Simulation summary

## PbO, sheet
PBEsol results
calculated direct gap E_g,dir: 2.639 eV

## orthorhombic Zr2SrBaO6 in Amm2, orthorhombic, under biaxial strain of +2.4% in the (001) plane
HSE06@PBE results
calculated direct gap E_g,dir: 5.173 eV

## orthorhombic AlB2N3 in Fmm2, orthorhombic, P = 1 GPa
GW (G₀W₀@PBE) results
calculated direct gap E_g,dir: 5.045 eV

## orthorhombic Hf2GeSiO8 in Cmm2, orthorhombic
PBE0@PBE results
calculated direct gap E_g,dir: 5.167 eV

## In6TeSSe4, 2D form, uniaxial ΔL/L_0 = +1.6% along the in-plane direction orthogonal to a shortest lattice vector
r2SCAN results
calculated direct gap E_g,dir: 1.823 eV

## SnSi3 in P-4m2, on the lattice of Si3Ge
PBE results
remark: doubtful: the gap is so narrow that the bands may be crossed or inverted
calculated direct gap E_g,dir: 0.331 eV

## berndtite (SnS2) in P-3m1, trigonal, under biaxial strain of +2.4% in the (0001) plane
PBE+D3(BJ) results
calculated direct gap E_g,dir: 1.111 eV
observed: unstrained SnS2 (P-3m1): smallest direct gap = 2.88 eV (optical measurement)

## InGaO3 in R32
PBE0@PBE results
calculated direct gap E_g,dir: 3.759 eV
observed: InGaO3 (β-Ga2O3 type, C2/m): band gap = 3.3 eV (approximate)

## tetragonal SiO2 in I-4, tetragonal
PBE results
calculated direct gap E_g,dir: 5.640 eV
observed: SiO2 (P42/mnm): optical gap = 8.75 eV (single crystal, 290 K, optical absorption threshold)

## monoclinic Ga5InN6 in Cm, monoclinic, lattice fixed to that of InAl5N6
PBEsol results
calculated direct gap E_g,dir: 1.641 eV

## CsSnIBr2 in P4/mmm, +1% uniaxial strain along [110]
LDA results
calculated direct gap E_g,dir: 0.327 eV
observed: unstrained CsSnIBr2 (alloy, Pm-3m): band gap = 1.65 eV (optical absorption onset)

## InOCl, 2D form, under an in-plane biaxial strain of +2.4%
HSE06 results
calculated direct gap E_g,dir: 4.039 eV